Calculated properties

We ran r2SCAN on Eu2Co2I (P63/mmc) and found that its V/N is 25 A^3/atom.
We ran r2SCAN on orthorhombic ZrAuAl (#62) and found that its V/N is 18 A^3/atom.
When triclinic BaLa$_{2}$F$_{8}$ (#2) (no spin) is calculated with PBE0, the V/N is 15 A^3/atom.
When trigonal Ba$_{8}$Ti$_{3}$Nb$_{4}$O$_{24}$ (#164) is calculated with HSE06, the V/N is 14 A^3/atom.
When monoclinic Bi$_{23}$TcTe$_{24}$Se$_{24}$ (#8) is calculated with r²SCAN+rVV10, the V/N is 31 A^3/atom.
We ran r²SCAN+rVV10 on Th3P4-type U$_{3}$As$_{4}$ and found that its V/N is 22 A^3/atom.
When tetragonal ordered ZrSn$_{0.125}$Si$_{0.875}$O$_{4}$ (#82) is calculated with r2SCAN, the V/N is 10 A^3/atom.
When tetragonal BiCuOS (bismuth copper oxysulfide) (#129) is calculated with r2SCAN, the V/N is 16 A^3/atom.
When monoclinic Ni$_{3}$PtSi$_{4}$ (#6) is calculated with r2SCAN, the V/N is 13 A^3/atom.
We ran r2SCAN on tetragonal NaFe$_{47}$Ge$_{16}$ (#139) and found that its V/N is 12 A^3/atom.
When orthorhombic ordered Mg$_{0.8}$Hg$_{0.2}$S (#36) is calculated with r2SCAN, the V/N is 23 A^3/atom.
When AgGa16Sn7O32 (Cm) is calculated with r2SCAN, the V/N is 15 A^3/atom.
We ran r2SCAN on rhombohedral Co$_{8}$Rh$_{15}$WS$_{32}$ (#166) and found that its V/N is 17 A^3/atom.
We ran r²SCAN+rVV10 on NbTe5 (Cmcm) (no spin) and found that its V/N is 32 A^3/atom.
We ran HSE06 on BaSr4O5 (C2/m) and found that its V/N is 18 A^3/atom.
We ran r2SCAN on hexagonal Sc$_{5}$Pt$_{3}$ (#193) and found that its V/N is 19 A^3/atom.
We ran r²SCAN+rVV10 on orthorhombic Ca$_{3}$SbAs (#59) and found that its V/N is 30 A^3/atom.
We ran r²SCAN+U on rhombohedral LiTi$_{2}$V$_{3}$O$_{8}$ (#166) and found that its V/N is 11 A^3/atom.
When NaBaIrH6 (F-43m) is calculated with r2SCAN, the V/N is 13 A^3/atom.
We ran r²SCAN+rVV10 on La3Ni2Sn3 (Cmcm) and found that its V/N is 25 A^3/atom.
We ran r2SCAN on CaBi4O9 (Cmc21) and found that its V/N is 15 A^3/atom.
We ran r2SCAN on orthorhombic Cu$_{3}$Pb (#59) and found that its V/N is 16 A^3/atom.
When triclinic Hg$_{3}$Cd$_{8}$RuSe$_{12}$ (#1) (no spin) is calculated with r²SCAN+rVV10, the V/N is 28 A^3/atom.
We ran r²SCANh on trirutile iron tellurate and found that its V/N is 11 A^3/atom. In the lab, it shows a volume of 10.71 Å³/atom (diffraction).